Calculated properties

PBE+D3(BJ) predicts that BiPSr$_{3}$ in Pm-3m has a cell volume per atom of 37.6 Å³/atom.
GFN1-xTB (tight binding) gives GaAlP2 in P3m1 (-0.5% uniaxial strain along [0001]) a cell volume per atom of 21.9 Å³/atom.
Stillinger-Weber (force field) gives CdHg$_{5}$Se$_{6}$ in Pm a cell volume per atom of 28.1 Å³/atom.
GFN1-xTB (tight binding) predicts that ordered AlP$_{0.25}$As$_{0.75}$ in Pmm2 (+1.5% equibiaxial strain in (001)) has a cell volume per atom of 21.8 Å³/atom.
Measurements on unstrained InAs (F-43m) find a volume of 27.79 Å³/atom (diffraction). r2SCAN gives indium arsenide (+0.75% equibiaxial strain in (110)) a cell volume per atom of 28.8 Å³/atom.
When BaCu3O4 (Cmmm) is measured, the volume is 14.97 Å³/atom (diffraction). LDA gives BaCu$_{3}$O$_{4}$ in Cmmm a cell volume per atom of 14.2 Å³/atom.
PBEsol predicts that Rb3LiGe4 in Pnma has a cell volume per atom of 31.4 Å³/atom.
PW91 predicts that F$_{4}$PbSr in R-3m has a cell volume per atom of 17.2 Å³/atom.
In the lab, NiSi (Pnma) shows a volume of 12.10 Å³/atom (diffraction). MACE-MPA-0 (machine-learned potential) predicts that nickel monosilicide in Fm-3m has a cell volume per atom of 13.2 Å³/atom.
MACE-MPA-0 (machine-learned potential) predicts that InLaPt in P-62m has a cell volume per atom of 24.3 Å³/atom.
PET-OMAD-S (machine-learned potential) gives ZrSn5N8 in F-43m a cell volume per atom of 13.3 Å³/atom.
PBEsol predicts that BIn$_{3}$P$_{4}$ in P-43m (at p = 1 GPa) has a cell volume per atom of 20.9 Å³/atom.
PBE predicts that GeIrPtSi in Pm (+0.5% equibiaxial strain in (010)) has a cell volume per atom of 15.7 Å³/atom.
Experiment gives unstrained NbO4Sb (Pna21) a volume of 13.47 Å³/atom (diffraction). PBEsol predicts that NbO$_{4}$Sb in Pna2$_{1}$ (-0.5% equibiaxial strain in (001)) has a cell volume per atom of 13.3 Å³/atom.
PBEsol gives CsNbS$_{3}$ in Pm-3m a cell volume per atom of 23.1 Å³/atom.
Experimentally, In2Ge2O7 (C2/m) at ambient pressure has a volume of 12.54 Å³/atom (diffraction). PBEsol gives In2Ge2O7 in Fd-3m (at 3 GPa) a cell volume per atom of 10.4 Å³/atom.
PBE gives Al$_{2}$As$_{2}$GaInSb$_{2}$ in Pm (-2.4% equibiaxial strain in (001)) a cell volume per atom of 27.4 Å³/atom.
PBEsol gives CuIrTi$_{2}$ in P4/mmm a cell volume per atom of 14.2 Å³/atom.
PET-OMat-S (machine-learned potential) predicts that Bi$_{2}$Cd$_{3}$ in Pn-3m has a cell volume per atom of 35.2 Å³/atom.
PBEsol gives MoSn in P2$_{1}$3 a cell volume per atom of 18.2 Å³/atom.
Measurements on Pt (Fm-3m) find a volume of 15.08 Å³/atom (diffraction). AM05 predicts that platinum has a cell volume per atom of 14.9 Å³/atom.
PBEsol gives AlIn3Sb2As2 in Cmm2 (at 3 GPa) a cell volume per atom of 28.3 Å³/atom.
Measurements on Ir4KO8 (I4/m) find a volume of 12.23 Å³/atom (110 K, diffraction). PET-OMAD-S (machine-learned potential) gives Ir$_{4}$KO$_{8}$ in I4/m a cell volume per atom of 12.0 Å³/atom.
Measurements on SnS (Pnma) find a volume of 24.19 Å³/atom (diffraction). LDA gives α-tin monosulfide in Pnma a cell volume per atom of 22.8 Å³/atom.